{"formula": "MgZn3S4", "sg": "P-43m", "case": "on the lattice of Zn3CdS4", "observed": "Zn0.75Mg0.25S (alloy, P63mc): band gap 3.95 eV (film, 300 K, optical transmission)", "xc": "HSE", "calculated band gap [eV]": 3.44}
{"formula": "monoclinic scandium tantalate", "sg": "P2_1/c, #14", "xc": "HSE12", "calculated band gap [eV]": 4.59}
{"formula": "triclinic ordered MoOI0.5Br1.5", "sg": "P1, #1", "xc": "HISS", "calculated band gap [eV]": 0.00}
{"formula": "HfTaW4", "sg": "Cmmm", "case": "on the lattice of TiTaW4", "xc": "r²SCAN", "calculated band gap [eV]": 0.00}